{"formula": "Co3 Fe3 Pt2", "sg": "Pmmm", "case": "+2.25% uniaxial strain along [100], other dimensions held", "xc": "rSCAN", "theoretical electronic band gap [eV]": 0.00}
{"formula": "Be1 O1", "sg": "Fm-3m", "xc": "DFT (LDA)", "theoretical direct gap E_g,dir [eV]": 8.783, "experiment": "Be1 O1 (wurtzite, P63mc): band gap = 10.5 eV (approximate value)"}
{"formula": "Ti5NbN6", "sg": "C2/m", "xc": "DFT (PBEsol)", "lattice parameter along the a axis [Å]": 9.936, "b-axis length [Å]": 2.995, "cell length c [Å]": 8.468, "ρ [g cm⁻³]": 6.062, "avg. NN distance r_NN [Å]": 2.095, "lattice parameter β (conventional cell) [deg]": 115.2}
{"formula": "Co7 Cu1 Nb4", "sg": "P2/m", "case": "+1% uniaxial strain along [001]", "xc": "DFT (PBE)", "lattice parameter along the a axis [Å]": 4.734, "b-axis length [Å]": 4.779, "cell length c [Å]": 6.813, "ρ [g cm⁻³]": 9.134, "avg. NN distance r_NN [Å]": 2.492, "distance from niobium to the closest atom in its first coordination shell [Å]": 2.752}
{"formula": "Mg2 N4 Si1 Sn1", "sg": "I-4", "case": "-3% biaxial strain in the (001) plane", "xc": "TPSS", "hole effective mass m_h* harmonically averaged over directions [m_0]": 1.367}
{"formula": "Au1 In1 Pd6", "sg": "P4/mmm", "xc": "SevenNet-0 (machine-learned potential)", "bulk elastic modulus [GPa]": 145}
{"formula": "Ge1 Pt2 Si1", "sg": "Pmc21", "case": "+1.5% uniaxial strain along [100]", "xc": "TPSS", "DOS within ~0.2 eV of E_F [states/eV per atom]": 0.243}
{"formula": "Pd2 Si1", "sg": "Fm-3m", "case": "+1.5% biaxial strain in the (001) plane", "xc": "DFT (r2SCAN)", "volume per atom [A^3/atom]": 15.5, "experiment": "unstrained Pd2 Si1 (P-62m): volume = 13.94 Å³/atom (diffraction)"}
{"formula": "t-HfO2", "case": "-0.8% uniaxial strain along [100]", "xc": "GW (G0W0@PBE)", "theoretical electronic band gap [eV]": 6.13, "experiment": "unstrained HfO2 (phase not stated): band gap = 5.8 eV (approximate)"}
{"formula": "Mg1 O4 Zn3", "sg": "Pmm2", "xc": "WC", "theoretical electronic band gap [eV]": 1.16, "experiment": "Mg1 O4 Zn3 (alloy, P63mc): band gap = 3.83 eV (film, optical absorption)"}
{"formula": "B3P2Sb", "sg": "Imm2", "xc": "MACE-MPA-0 (machine-learned potential)", "θ_D from the mean sound velocity [K]": 527.2}
{"formula": "Ba1 Na2 O12 V4", "sg": "P4/mmm", "xc": "PBE+U", "net magnetization [μ_B/atom]": 0.00}